formula & symmetry & case & functional & remark & result & measured \\
\hline
Mo1 S1 Se1 & #8 & (100) in-plane biaxial strain of +0.75% & r2SCAN+D3(BJ) & - & lowest optical phonon at the zone centre (negative if imaginary) 122.3 cm⁻¹ & - \\
V2MoSi & P42/mmc & - & DFT-PBEsol & without LO-TO splitting & highest zone-center phonon 382 cm-1 & - \\
Hg4SSe2Te & Pmm2 & - & DFT-PBEsol & - & lowest optical phonon at the zone centre (negative if imaginary) 14.70 cm⁻¹ & - \\
Pt3 Ta1 & #221 & - & PET-OMat-S (machine-learned potential) & - & shear modulus (Hill average) 60.45 GPa; Young's modulus (Hill average) 169.2 GPa; elastic constant C11 341.9 GPa; elastic constant C12 251.3 GPa; elastic constant C44 73.33 GPa; Poisson's ratio (Hill average) 0.400 & - \\
CdI2-type HfSe$_2$ & - & sheared by +4.5% between the [1-100] and [0001] axes & HSE06+D3 & - & lowest optical phonon at the zone centre (negative if imaginary) 104.6 cm⁻¹ & - \\
Al1 S4 Tl1 Zn1 & #82 & - & DFT-PBEsol & - & shear modulus (Hill average) 21.44 GPa; Young's modulus (Hill average) 54.51 GPa; elastic constant C11 59.38 GPa; elastic constant C12 39.21 GPa; elastic constant C13 26.74 GPa & - \\
Ba2 O6 Ta1 Ti1 & #225 & - & DFT-PBEsol & - & density of states within about 0.2 eV of the Fermi level 0.214 states/eV per atom; shear modulus (Hill average) 106.6 GPa; Young's modulus (Hill average) 267.4 GPa; elastic constant C11 334.1 GPa; elastic constant C12 104.8 GPa; elastic constant C44 101.5 GPa & - \\
Ga3 Mg5 Sr2 & #38 & - & HSE12s & - & calculated band gap 0.0 eV & - \\
Ag1 K1 O3 S1 Zn3 & #8 & - & DFT-PBEsol & - & formation energy -1.0 eV/atom & - \\
rocksalt CaTe & #225 & ε$_{biax}$ = +4.5% in the (110) plane, all other strains zero & OFR2 & - & energy relative to the unstrained cell 34.22 meV/atom; mean in-plane stress, positive in tension 3.728 GPa & - \\
Ca2 O6 Sc1 Ta1 & #123 & - & DFT-r2SCAN & - & calculated band gap 3.4 eV & - \\
Pt3 Se8 & #148 & - & HISS & - & volume 21 Å³/atom & - \\
As3 Ga3 In1 N1 & #6 & (010) in-plane biaxial strain of +2% & SevenNet-0 (machine-learned potential) & - & volume 22 Å³/atom & - \\
ordered SrS$_{0.75}$Se$_{0.25}$ & #221 & - & GLLB-SC & - & calculated smallest direct gap 4.841 eV & - \\
In1 Y2 Zn1 & #123 & - & PBEsol+SOC & doubtful: it includes the strain energy of another functional's geometry & formation energy -0.5 eV/atom & - \\
Cr3WCu4Al4 & I4mm & - & DFT-r2SCAN & - & density 7.598 g/cm³; mean distance to the nearest neighbour 2.489 Å; lattice constant a 4.247 Å; lattice constant c 17.01 Å; mean distance from Cr to its 14 nearest neighbours 2.723 Å; mean distance from W to its 14 nearest neighbours 2.731 Å & - \\
Ba1 F6 Ru1 & #166 & - & DFT-PBEsol & - & formation energy -2.6 eV/atom & - \\
Al2 O9 Sr3 Zr1 & #164 & - & DFT-r2SCAN & - & volume 12 Å³/atom & - \\
Hf1 S2 Se4 Sn2 & #156 & - & rVV10 & doubtful: two programs disagree under rVV10 & hole mass (harmonic mean over directions) 0.877 m_e & - \\
Ga3AlAs2Sb2 & P3m1 & -3% biaxial strain in the (11-20) plane, other dimensions held & DFT-PBEsol & without LO-TO splitting & highest zone-center phonon 369 cm-1 & - \\
ordered SrSe$_{0.5}$Te$_{0.5}$ & #166 & - & DFT-r2SCAN & - & density 4.631 g/cm³; mean distance to the nearest neighbour 3.215 Å; lattice constant a 4.586 Å; lattice constant c 22.55 Å; shortest distance from Sr to another atom 3.182 Å & - \\
Al1 Ca1 Pd1 Si2 & #119 & (100) in-plane biaxial strain of +2.4% & DFT-PBEsol & without LO-TO splitting & highest zone-center phonon 411 cm-1 & - \\
Fe1 Ga1 & #221 & - & DFT-PBEsol & - & density of states within about 0.2 eV of the Fermi level 1.158 states/eV per atom; mean Fermi velocity 2.803 10⁵ m/s; spin polarisation near the Fermi level -72.93 %; shear modulus (Hill average) 91.30 GPa; Young's modulus (Hill average) 237.8 GPa; elastic constant C11 266.6 GPa & - \\
Nb5Ga & P2/m & -0.75% uniaxial strain along [100] & DFT-PBEsol & doubtful: it relaxed to a cell whose proportions differ from the given one's by over 8% & volume 17 Å³/atom & - \\
wurtzite GaP & #186 & - & RPA@r2SCAN & - & formation energy -0.5 eV/atom & GaP (F-43m): formation enthalpy = -24 kcal/mol (298 K) \\
K1 S2 Y1 & #166 & - & SCAN & - & calculated band gap 2.8 eV & K1 S2 Y1 (R-3m): band gap = 4.01 eV (doped, band edge in photoluminescence excitation) \\
ordered Ba$_2$Si$_{0.5}$Ge$_{0.5}$Te$_2$Se$_2$ & #6 & - & DD-RSH-CAM & - & calculated band gap 2.0 eV & - \\
ordered In$_{0.25}$Ga$_{0.5}$Al$_{0.25}$P & #82 & - & GW (G₀W₀@PBEsol) & - & calculated band gap 2.2 eV & - \\
Cd3 Pb1 Te4 & #25 & - & DFT (LDA) & without LO-TO splitting & highest zone-center phonon 157 cm-1 & - \\
Ca1 P1 S1 Y1 & #160 & - & PET-OMAD-S (machine-learned potential) & - & volume 22 Å³/atom & - \\
N3 P1 Zn2 & #36 & -1% [100] uniaxial strain & DFT-r2SCAN & without LO-TO splitting & highest zone-center phonon 999 cm-1 & - \\
Ca1 F4 Hg1 & #123 & superlattice with a 1 + 1 repeat & PET-MAD-S 1.6 (machine-learned potential) & - & shear modulus (Hill average) 31.60 GPa; Young's modulus (Hill average) 85.14 GPa; Poisson's ratio (Hill average) 0.347; longitudinal speed of sound in a polycrystal 4.623 km/s; transverse speed of sound in a polycrystal 2.238 km/s; elastic Debye temperature 311.5 K & - \\